AsAu2Pd10Sb in I4/mmm was studied in hybrid DFT (HSE06) (remark: doubtful: it includes the strain energy of another functional's geometry), where its formation energy per atom equals -0.38 eV per atom. Within PET-OMat-S (machine-learned potential), SSe2Te2Zn5(010) in Cm (film thickness 6.1 Å) is found to have a γ_surf of 0.28 J/m^2. Within r²SCAN+D3(BJ), a sheet of AuNbS3 in P21/m (1 layer) is found to have an avg. NN distance rNN of 2.364 angstrom, a geometric thickness (center to center of the outermost atoms) of 6.088 angstrom, a cell length a of 3.289 angstrom and a length of lattice vector b of 7.397 angstrom. Within DFT (r2SCAN), intermetallic Ca4Pt3 in R-3m is found to have a formation energy per atom of -0.90 eV per atom. Li substituting for Cu in Cu2HgSnS4 in I-42m (1 in 8) was studied in hybrid DFT (HSE06), where its calculated largest spacing between adjacent energy levels near the Fermi level equals 0.954 eV and its calculated energy separation between the highest filled and lowest empty states equals 0.954 eV. Experimentally, undoped Cu2HgSnS4 (I-42m) has a band gap of 0.9 eV (powder, diffuse reflectance). Within hybrid DFT (HSE06), intermetallic Sr5CaZn6 in Cmmm is found to have a calculated band gap of 0.00 eV. scandium vanadium aluminum oxide (Sc2VAlO6) in R3 was studied in MN12-SX (remark: doubtful), where its calculated largest spacing between adjacent energy levels near the Fermi level equals 3.468 eV. Al3AsGaN3 in Pm was studied in DFT (r2SCAN), where its calculated band gap equals 0.00 eV. Within optB88-vdW, intermetallic Rh4PtGa5(101) in P4/mmm (film thickness 8.6 Å) is found to have a workfunction of 4.15 eV. Within DFT (r2SCAN), Ag2CdS2Se2Si in Fmm2 is found to have a formation energy per atom of -0.50 eV per atom. Within DFT-LDA, the C_i^{×} defect in intermetallic Sc3HfAl8 in P3m1 (36-atom host supercell, chemical potentials taken from the elemental phases) (remark: doubtful: it includes the strain energy of another functional's geometry) is found to have a defect formation enthalpy ΔHf of 1.32 eV. Within HISS, intermetallic La2IrRh3Ga4 in P-4m2 is found to have a DOS within ~0.4 eV of EF of 0.400 states/eV per atom. Within rVV10, GeO in Pca21 (remark: doubtful) is found to have an electron band mass of 0.91 mₑ. A neutral O vacancy (next to 2 Ti) in Ba3Ti2SnO9 in Cmm2 (30-atom cell, from the pure elements) was studied in SevenNet-l3i5 (machine-learned potential), where its defect formation enthalpy ΔHf equals 5.44 eV. B2CIr2La(100) in I4/mmm (film thickness 5.8 Å) was studied in r²SCAN+SOC, where its workfunction equals 4.16 eV. Within HSE06+D3(BJ), the Cl_Se defect (site 2 of 6) in Mo4SSe6Te in P3m1 (sublattice concentration 1/24) is found to have a calculated largest spacing between adjacent energy levels near the Fermi level of 0.921 eV and a calculated energy separation between the highest filled and lowest empty states of 0.000 eV. Zr4N5 in C2/m was studied in DFT (PBEsol), where its Debye temperature from elastic wave velocities equals 630.5 K. Within DFT (PBEsol), Re substituting for Sr (8-fold site) in SrHfO3 in Cmcm (1 in 8) is found to have a cell length a of 7.984 angstrom, a length of lattice vector b of 8.141 angstrom and a unit-cell parameter c of 8.165 angstrom. A freestanding sheet of PTe2Ti2 in R-3m (3 layers thick) was studied in r²SCAN+D3(BJ), where its workfunction equals 5.03 eV. A neutral In vacancy in Ir3InB in Pm-3m (40-atom cell) was studied in DFT (r2SCAN), where its mean outward displacement of first-shell atoms from the defect site equals 0.015 angstrom and its max. displacement of host atoms equals 0.026 angstrom. W substituting for Sn in α-Sn in Fd-3m (1 in 32) was studied in HISS (remark: doubtful: a missing or small moment may come from starting with too little spin, or none), where its DOS within ~0.4 eV of EF equals 0.203 states/eV per atom. The V_Ga^{×} defect (site 1 of 2) in Al3Ga2P2Sb3 in R3m (40-atom host supercell) was studied in DFT (r2SCAN) (remark: doubtful: the moment doesn't fit the electron count, so bands are partly filled on this k-mesh), where its M_tot per cell equals 0.778 Bohr magnetons and its largest local magnetic moment (spin contribution) equals 0.286 Bohr magnetons. Within v2-sregTM, strontium palladium tin arsenide (SrPd2SnAs) in P4/nmm is found to have a DOS within ~0.4 eV of EF of 0.478 states/eV per atom. intermetallic TiAu2Ga in P4/mmm was studied in TM, where its DOS within ~0.4 eV of EF equals 0.611 states/eV per atom, its degree of spin polarisation around EF equals 6.87 % and its largest local magnetic moment (spin contribution) equals 0.663 Bohr magnetons. A freestanding sheet of I6LuSb in C2 (2 layers thick) was studied in rVV10, where its conduction band minimum below the vacuum level equals 3.83 eV. Within DFT (PBEsol), PtSbSe in Pmn21 is found to have a formation energy per atom of -0.42 eV per atom. intermetallic WMo in Amm2 was studied in r²SCAN+SOC, where its atomic volume equals 15.8 Å3/atom. Within DFT (r2SCAN), tetragonal triuranium silicide(101) (film thickness 9.7 Å) is found to have a workfunction of 3.52 eV. scandium indium aluminum nitride (Sc4In3AlN8) in R3m was studied in DFT (r2SCAN), where its cell length a equals 3.199 angstrom and its unit-cell parameter c equals 62.06 angstrom. The (010) surface plane of cobalt chromium phosphide (CoCrP2) in P21/m (film thickness 6.1 Å) was studied in PBEsol+DMFT, where its largest paramagnetic-state d-shell local moment at long times equals 1.634 Bohr magnetons and its maximum short-time (τ = 0) d-shell moment equals 2.498 Bohr magnetons. Ca substituting for Ti (site 5 of 6) in Ti5O9 in P-1 (1 in 10) was studied in DFT (r2SCAN), where its DOS within ~0.4 eV of EF equals 0.308 states/eV per atom, its degree of spin polarisation around EF equals 38.74 %, its M_tot per cell equals 1.947 Bohr magnetons and its largest local magnetic moment (spin contribution) equals 0.523 Bohr magnetons. Within DFT (r2SCAN), lanthanum nickel copper germanide (La2NiCuGe2) in P-6m2 is found to have a cell length a of 4.199 angstrom and a unit-cell parameter c of 8.529 angstrom.